## Cr3Si-type Mo3Al
PET-MAD (a learned potential that was trained on r2SCAN), at its own relaxed structure and not DFT's results
formation energy per atom: -0.2 eV atom⁻¹

## ZrSi2 (space group No. 63)
rVV10 results
bulk modulus: 120 GPa

## GdAlO3 perovskite
B3LYP results
computed smallest valence-to-conduction band separation at the same k-point: 7.24 eV
lab value: optical gap = 7.08 eV (host exciton energy)

## SmPO4 (space group P21/c)
DFT (PBEsol) results
formation energy per atom: -3.1 eV atom⁻¹
lab value: formation enthalpy = -1966 kJ/mol (monazite, powder, 298.15 K, high temperature drop solution calorimetry)

## clinopyroxene CaMgSi2O6
B3LYP results
formation energy per atom: -3.2 eV atom⁻¹
lab value: formation enthalpy = -3206.2 kJ/mol (diopside, 298 K)

## PdCrO2 delafossite
DFT-LDA results
a-axis length: 2.791 Å
c-axis lattice parameter: 18.230 Å
lab value: a = 2.923, c = 18.093 Å (delafossite, 300 K, hexagonal setting, synchrotron X-ray powder diffraction)

## BeAl6O10 (space group No. 14)
BLYP results
a-axis length: 9.063 Å
b: 14.050 Å
c-axis lattice parameter: 9.704 Å
β: 90.02 degrees

## Pb2O3 (space group No. 14)
r2SCAN+D3 results
a-axis length: 7.565 Å
b: 5.652 Å
c-axis lattice parameter: 7.834 Å
β: 113.10 degrees

## orthorhombic LaInO3 (space group Pnma)
r2SCAN meta-GGA results
a-axis length: 5.950 Å
b: 8.251 Å
c-axis lattice parameter: 5.735 Å
lab value: a = 5.938, b = 8.214, c = 5.723 Å (295 K, X-ray diffraction, on the paper's own axes)

## Ce3Al (space group No. 194)
BEEF-vdW results
formation energy per atom: -0.2 eV atom⁻¹
lab value: formation enthalpy = -0.239 eV/atom (298 K)

## zinc blende InSb
r2SCAN0 results
Debye characteristic temperature: 218 K
lab value: Debye temperature = 208 K (zincblende, from elastic constants, referred to 0 K)

## Co2TiGa (space group No. 225)
r2SCAN+D4 results
spin moment of cobalt: 1.15 μB

## NaI (space group No. 225)
rev-vdW-DF2 results
C33: 36.4 GPa
C44: 7.5 GPa
C66: 7.5 GPa
lab value: C44 = 7.4 GPa (295 K)

## rock salt RbCl (space group No. 225), on the r2SCAN+rVV10 structure
G0W0 from PBE results
computed band gap: 8.0 eV
lab value: band gap = 8.3 eV

## cubic VO
HSEsol results
formation energy per atom: -2.5 eV atom⁻¹
lab value: formation enthalpy = -431.8 kJ/mol (face-centred cubic, 298 K)

## rock salt ZrN (space group No. 225)
SCAN results
volume per atom: 12 Å^3/atom
lab value: volume = 11.99 Å³/atom (diffraction)

## K4Si23 (space group No. 223)
optB86b-vdW results
formation energy per atom: 0.0 eV atom⁻¹

## α-MoO3 (space group Pnma)
r2SCAN meta-GGA results
formation energy per atom: -2.0 eV atom⁻¹
lab value: formation enthalpy = -744.5 kJ/mol, or -1.929 eV/atom (powder, combustion calorimetry)

## rock salt VN (space group No. 225)
r2SCAN0 results
bulk modulus: 273 GPa
lab value: VN (B1, Fm-3m): bulk modulus = 268 GPa (film on MgO substrate)

## perovskite KMgF3 (space group Pm-3m)
vdW-DF-cx results
bulk modulus: 67 GPa
lab value: bulk modulus = 75.1 GPa (adiabatic)

## spinel HgCr2Se4
optB86b-vdW results
formation energy per atom: -0.4 eV atom⁻¹

## spinel LiTi2O4 (space group Fd-3m)
BLYP results
volume per atom: 11 Å^3/atom
lab value: volume = 10.55 Å³/atom (diffraction)

## hexagonal YSi2
MS2 results
volume per atom: 19 Å^3/atom
lab value: volume = 17.71 Å³/atom (diffraction)

## Tl3CuNb2Se12 (space group No. 14)
revPBE results
remark: it relaxed far from the starting structure
volume per atom: 41 Å^3/atom
lab value: volume = 26.09 Å³/atom (175 K, diffraction)